As measured, TiO2 (P42/mnm) has a volume of 10.41 Å³/atom (diffraction). According to r²SCAN, fluorite TiO2 in Fm-3m has a volume of 9.2 Å^3/atom.
According to PET-OMat-S (machine-learned potential), monoclinic Al5Ga3Sr2 in P2 (pressure: 2 GPa) has a volume of 21.2 Å^3/atom.
According to GGA-PBE, tetragonal K2NbO6Ta in P4mm (uniaxially strained by -0.75% along [100]) has a volume of 13.2 Å^3/atom.
According to PET-OMAD-S+D3(BJ) (machine-learned potential), trigonal Ga8N5P3 in P3m1 (+3% biaxial strain parallel to (0001)) has a volume of 14.5 Å^3/atom.